First-principles data

B2 RhMn
functional: DFT-PBE
bulk modulus K: 184 GPa

B20 ruthenium monosilicide
functional: DFT-PBEsol
bulk modulus K: 229 GPa

SnSi5 (#156)
functional: DFT-PBEsol
remark: without LO-TO splitting
ω_max(Γ): 481 1/cm

ordered Mg0.5Zn0.5O (#156), +3% biaxial strain parallel to (0001)
functional: PBE0@PBE
calculated band gap: 4.2 eV
expt.: Mg0.5Zn0.5O (alloy, P63mc): band gap = 4.5 eV (film)

wurtzite aluminum arsenide (#186)
functional: GW (G₀W₀@PBE)
calculated band gap: 2.4 eV
expt.: AlAs (F-43m): band gap = 2.15 eV (300 K)

antimony (#194)
functional: DFT-r2SCAN
mean atomic volume: 30 Å³/atom
expt.: volume = 25.11 Å³/atom (diffraction)

VGeO4 (#65)
functional: PET-OMat-S (machine-learned potential)
Hill-averaged shear modulus GH: 118.4 GPa
VRH-averaged elastic modulus E: 299.8 GPa
Poisson's ratio (Hill): 0.266
longitudinal sound speed in the polycrystalline material: 8.472 km s⁻¹
polycrystalline transverse sound velocity: 4.786 km s⁻¹
Debye temperature from elastic wave velocities: 734.7 K

Fe2Mo (P63/mmc), -1% uniaxial strain along [11-20]
functional: EAM (force field)
energy difference ΔE with respect to the unstrained lattice: 1.041 meV/atom
σ (uniaxial, tension positive): -2.544 GPa

VTiS3Se (#156)
functional: DFT (LDA)
average DOS within approximately ±0.2 eV of the Fermi level: 0.653 states/eV per atom
maximum local spin moment: 0.004 μB
DOS spin polarization near EF: -7.30 %

YSc5N6 (Pmmm), +0.8% biaxial strain in the (001) plane
functional: DFT-r2SCAN
energy difference ΔE with respect to the unstrained lattice: 1.942 meV/atom
mean in-plane normal stress in the tension-positive convention: 3.575 GPa

Al2TeSe, sheet, +2% biaxial strain in its plane
functional: DFT-PBEsol
mean NN distance: 2.536 Å
out-of-plane distance between the outermost atoms: 5.184 Å
distance from aluminum to the closest atom in its first coordination shell: 2.460 Å
maximum first-shell bond length around aluminum: 2.712 Å

MgZnSiO4 (Imma), +1.2% uniaxial strain along [001]
functional: rigid-ion Morse (force field)
energy difference ΔE with respect to the unstrained lattice: 0.932 meV/atom
σ (uniaxial, tension positive): 2.577 GPa